formula & symmetry & case & functional & remark & result & experimental value \\
\hline
monoclinic InGaS$_3$ & C2/m, no. 12 & (001) facet, film thickness 14.0 Å & DFT (PBEsol) & - & work function 5.64 eV & - \\
monoclinic GeSn$_4$SiN$_8$ & Pm, no. 6 & - & DFT (PBEsol) & - & V/N 14.7 Å³ per atom & - \\
In4GaAs5 & Cm & - & DFT (LDA) & - & V/N 26.3 Å³ per atom & - \\
WMo & Cmmm & (010) surface, 11.1 Å film & RPBE & - & work function 4.46 eV & - \\
GeBiSbTe4 & R3m, no. 160 & two-dimensional crystal, thickness 1 layer & hybrid DFT (HSE06) & - & theoretical band gap E$_g$ 0.60 eV & bulk GeBiSbTe4 (trigonal, R-3m): band gap 0.2 eV \\
orthorhombic PbBr$_2$ (plumbous bromide) & Pnma, no. 62 & - & DFT (LDA) & - & V/N 33.3 Å³ per atom & - \\
tetragonal KInTe$_2$ & I4/mcm, no. 140 & (101) facet, film thickness 8.5 Å & DFT (PBE) & - & valence band maximum below the vacuum level 4.77 eV & - \\
hexagonal WSiC$_2$ & P6$_3$mc, no. 186 & - & SevenNet-l3i5 (machine-learned potential) & - & V/N 11.5 Å³ per atom & - \\
orthorhombic ordered MoSe$_{1.5}$Te$_{0.5}$ & Pmc2$_1$, no. 26 & - & DFT (PBE) & - & theoretical direct band gap 0.940 eV & MoSe1.5Te0.5 (alloy, P63/mmc): optical gap 1.42 eV (1 layer, photoluminescence peak) \\
hexagonal NbWS$_4$ & P$\bar{6}$m2, no. 187 & point defect Ta$_{W}$, on 1 of 4 sublattice sites & PBE+D3(BJ) & doubtful & density of states N(E) averaged over approximately E$_F$ ± 0.4 eV 0.470 states/eV per atom & - \\
monoclinic AgAl$_4$ & C2/m, no. 12 & (100) facet, film thickness 8.2 Å & DFT (PBEsol) & - & density of states N(E) averaged over approximately E$_F$ ± 0.2 eV 0.329 states/eV per atom & - \\
Cs2CaHgF6 & Fm-3m & - & PW91 & - & average electron effective mass 0.69 m0 & - \\
delta-hafnium(III) nitride & - & (001) facet, film thickness 13.6 Å & DFT (PBE) & - & work function 2.31 eV & HfN (Fm-3m): work function 3.7 eV \\
MoPt2-type VNi$_2$ & - & - & optB86b-vdW & - & density of states N(E) averaged over approximately E$_F$ ± 0.2 eV 0.854 states/eV per atom; average Fermi velocity 3.519 10⁵ m/s & - \\
CsBrF & I4/mmm & (110) surface, 12.1 Å film & HSE06@PBE & - & valence band maximum below the vacuum level 6.60 eV & - \\
monoclinic Rh$_2$Cu$_3$Al$_5$ & Cm, no. 8 & (010) facet, film thickness 6.1 Å & DFT (r2SCAN) & doubtful: it includes the strain energy of another functional's geometry & γ$_{surf}$ 1.69 J m-2 & - \\
rhombohedral ordered Ge$_{0.375}$Si$_{0.625}$ & R3m, no. 160 & point defect Sb$_{Ge}$ (site 3 of 3), on 1 of 12 sublattice sites & DFT (r2SCAN) & doubtful: it includes the strain energy of another functional's geometry & substitutional energy 1.11 eV & - \\
rhombohedral GeLu$_2$TiO$_6$ & R3, no. 146 & - & optB88-vdW & - & V/N 13.3 Å³ per atom & - \\
monoclinic TiAl (titanium monoaluminide) & C2/m, no. 12 & (010) facet, film thickness 4.4 Å & DFT (PBEsol) & - & work function 3.62 eV & - \\
ZrSnH3 & Cmcm & - & PET-MAD-S 1.6 (machine-learned potential) & - & heat of formation -0.22 eV per atom & - \\
BeZn2S2Se & P3m1 & (11-20) surface, 7.5 Å film & DFT (PBEsol) & - & γ$_{surf}$ 0.39 J m-2 & - \\
tetragonal In$_2$PN & P$\bar{4}$m2, no. 115 & - & DFT (PBE) & - & theoretical band gap E$_g$ 0.00 eV & - \\
orthorhombic NbWIr$_2$O$_8$ & Cmmm, no. 65 & neutral point defect W$_{Ir}$, 24-atom supercell, elemental reference states & DFT (PBEsol) & - & energy of formation -2.46 eV & - \\
orthorhombic SnGe$_5$ & Imm2, no. 44 & - & DFT (PBEsol) & - & a 4.116 Å; b-axis length 12.35 Å; unit-cell edge length c 5.835 Å; mass density 5.393 g cm⁻³; average nearest-neighbor distance 2.488 Å; d$_{min}$ (non-H atoms only) 2.463 Å & - \\
orthorhombic BaAg$_2$SnSe$_4$ & I222, no. 23 & - & PET-OMAD-S (machine-learned potential) & - & V/N 27.2 Å³ per atom & volume 27.81 Å³/atom (298 K, diffraction) \\
rhombohedral TaS$_2$ (tantalum disulphide) & R$\bar{3}$m, no. 166 & nanosheet, 1 monolayer & PBE+D3(BJ) & - & average nearest-neighbor distance 2.472 Å; vertical distance between the top and bottom atoms 3.088 Å; a 3.344 Å & - \\
gray antimony (Sb) & - & - & PET-OMAD-S (machine-learned potential) & - & V/N 29.8 Å³ per atom & volume 29.96 Å³/atom (4 K, diffraction) \\
BiSbTe$_3$ & - & neutral point defect Bi$_{Sb}$ in a sheet, 20-atom supercell, elemental reference states & r2SCAN+rVV10 & doubtful: it includes the strain energy of another functional's geometry & energy of formation -0.33 eV & - \\
monoclinic KYC$_4$ & C2/m, no. 12 & (010) facet, film thickness 3.9 Å & DFT (LDA) & - & theoretical band gap E$_g$ 2.97 eV & - \\
hexagonal Al$_4$B$_4$N$_4$SbAs$_3$ & P$\bar{6}$m2, no. 187 & - & PET-MAD-S 1.6+D3(BJ) (machine-learned potential) & doubtful: the cell and its end members may not have kept one structure & alloy formation enthalpy from the P$\bar{6}$m2 parent compounds AlBNAs and AlBNSb -1.112 meV atom⁻¹ & - \\
hexagonal Na$_6$SbBi & P$\bar{6}$m2, no. 187 & (11$\bar{2}$0) facet, film thickness 5.4 Å & DFT (LDA) & - & valence band maximum below the vacuum level 3.15 eV & - \\
AlSb & F-43m & - & DFT (PBE) & - & a 6.232 Å; mass density 4.082 g cm⁻³; average nearest-neighbor distance 2.698 Å; separation of the closest pair of atoms 2.698 Å & a = 6.136 Å (zincblende, 298 K), density 4.26 g/cm³ (300 K) \\